- TiZrHf₂N₄ (space group Cmmm, no. 65): GGA-PBE density of states within about 0.2 eV of the Fermi energy 0.369 states/eV per atom
- AgMo (space group Pm3̄m, no. 221): r²SCAN+rVV10 density of states within about 0.2 eV of the Fermi energy 1.262 states/eV per atom, ⟨vF⟩ 4.216 10⁵ m/s
- A15 GaNb₃: GGA-PBEsol density of states within about 0.2 eV of the Fermi energy 1.437 states/eV per atom
- NbN (space group Fm3̄m, no. 225): GGA-PBE density of states within about 0.2 eV of the Fermi energy 0.469 states/eV per atom, ⟨vF⟩ 8.467 10⁵ m/s, modulus of rigidity (Hill average) 125.1 GPa, Young's modulus (Voigt–Reuss–Hill average) 330.7 GPa, elastic constant C11 652.7 GPa, elastic constant C12 138.6 GPa [experimental value: shear modulus = 165 GPa (Voigt average of elastic constants measured by neutron scattering), Young's modulus = 360 GPa (cubic, 298 K), C11 = 608 GPa (295 K, neutron scattering), C12 = 134 GPa (295 K, neutron scattering)]